compound & space group & case & method & remark & result & lab value \\
\hline
TiMo$_{2}$ReTe$_{8}$ & No. 187 & - & optB88-vdW & doubtful: it includes the strain energy of another functional's geometry & ΔE$_{f}$ -0.22 eV/atom & - \\
zirconium nitride bromide & - & two-dimensional (2D) nanosheet & LDA & - & hole effective mass (harmonic mean over directions) 1.541 m_0 & - \\
WMoS$_{2}$Se$_{2}$ & - & two-dimensional (2D) nanosheet, biaxial strain ε$_{∥}$ = +2.25% & r²SCAN & - & hole effective mass (harmonic mean over directions) 1.953 m_0; E(ε) − E(0) 14.75 meV per atom; mean in-plane stress (σ$_{xx}$ + σ$_{yy}$)/2 (negative in compression) 3.404 N/m & - \\
t-zirconium dioxide & - & biaxially strained by -1.5% in the (100) plane & GGA-PBE & doubtful & hole effective mass (harmonic mean over directions) 1.496 m_0 & - \\
Sr2HfSnO6 & C2/m & - & GGA-PBE & - & Voigt–Reuss–Hill shear modulus 75.09 GPa; Young's modulus (Voigt–Reuss–Hill average) 192.6 GPa; ν$_{H}$ 0.282; polycrystalline P-wave velocity 6.059 km s⁻¹; S-wave velocity of the polycrystalline material 3.337 km s⁻¹ & - \\
ZrSi$_{5}$C$_{3}$Ge$_{3}$ & No. 156 & - & revPBE & - & mean density of states in a window of roughly ±0.4 eV centred on E$_{F}$ 0.303 states/eV per atom & - \\
4H-germanium carbide & - & +2% biaxial (0001) strain at constant perpendicular cell length & GGA-PBEsol & without LO-TO splitting & highest-frequency Γ mode without LO–TO splitting 749 cm⁻¹ & - \\
indium(I) bromide & No. 221 & - & optB88-vdW & - & mean atomic volume 31.8 A^3/atom & InBr (Cmcm): volume = 32.67 Å³/atom (diffraction) \\
TaMoCSi & No. 160 & biaxially strained by +1.6% in the (0001) plane & LDA & - & mean density of states in a window of roughly ±0.2 eV centred on E$_{F}$ 0.805 states/eV per atom; Fermi velocity averaged over the Fermi surface 3.628 10⁵ m/s & - \\
CoPtSi$_{2}$ & No. 25 & - & GGA-PBE & - & Fermi velocity averaged over the Fermi surface 3.567 10⁵ m/s & - \\
HfZr$_{4}$O$_{10}$ & No. 87 & - & SevenNet-l3i5 (machine-learned potential) & - & ΔE$_{f}$ -3.31 eV/atom & - \\
TaTi$_{3}$Si$_{4}$ & No. 6 & - & GGA-PBE & - & mean density of states in a window of roughly ±0.2 eV centred on E$_{F}$ 0.481 states/eV per atom & - \\
GeSiC & Imm2 & -2% biaxial strain in the (001) plane & GFN1-xTB (tight binding) & - & mean density of states in a window of roughly ±0.2 eV centred on E$_{F}$ 0.099 states/eV per atom; E(ε) − E(0) 8.523 meV per atom; mean in-plane stress σ$_{∥}$ (positive = tensile) -4.339 GPa & - \\
YLuSi$_{2}$O$_{7}$ & No. 5 & +1.6% strain along [001], no Poisson relaxation & GGA-PBE & doubtful & hole effective mass (harmonic mean over directions) 2.708 m_0 & - \\
wurtzite zinc sulphide & - & - & PBE+D3(BJ) & - & Voigt–Reuss–Hill shear modulus 32.28 GPa; Young's modulus (Voigt–Reuss–Hill average) 84.83 GPa; C11 121.3 GPa; C12 58.68 GPa; C13 44.51 GPa & shear modulus = 33.3 GPa (single crystal), Young's modulus = 87.3 GPa (single crystal), C11 = 122 GPa (single crystal, ultrasonic), C12 = 66.3 GPa, C13 = 50.9 GPa \\
GeSc$_{4}$Te$_{7}$ & No. 164 & biaxially strained by +1.6% in the (0001) plane & LDA (VWN) & - & theoretical band-gap energy 0.43 eV & - \\
InAlN$_{2}$ & No. 156 & uniaxial strain ∥ [1$\bar{1}$00]: +1.5% & GW (G₀W₀@PBE) & - & theoretical minimum vertical band gap 1.775 eV & Al0.5In0.5N (alloy, wurtzite, P63mc): optical gap = 2.56 eV (film, sputtered on sapphire, degenerate n-type 10^20-10^21 cm-3, Burstein-Moss shifted) \\
Ca$_{3}$Hf$_{3}$Si$_{2}$C$_{2}$ & No. 115 & - & PET-MAD-S 1.6 (machine-learned potential) & - & minimum optical phonon frequency ω$_{min}$ at the Γ point (imaginary modes negative) 59.88 cm⁻¹ & - \\
Ti$_{3}$Ta$_{3}$Al$_{2}$C$_{4}$ & No. 164 & - & PW91 & - & theoretical band-gap energy 0.00 eV & - \\
thallium manganese fluoride & No. 221 & uniaxial strain ∥ [001]: +0.75% & GGA-PBE & doubtful & m$_{e}$* 0.51 m_0 & - \\
InTiO$_{3}$ & No. 221 & - & LDA & - & mean density of states in a window of roughly ±0.2 eV centred on E$_{F}$ 0.273 states/eV per atom & - \\
AuAg & No. 227 & - & GGA-PBE & - & mean atomic volume 17.8 A^3/atom & - \\
BaTiO3 & Amm2 & - & GGA-PBEsol & - & m$_{e}$* 0.70 m_0 & BaTiO3 (P4mm): electron mass = 6.5 m_e (n-type) \\
VSnO$_{4}$ & No. 30 & - & rSCAN & doubtful: the gap is so narrow that the bands may be inverted & m$_{e}$* 1.33 m_0 & - \\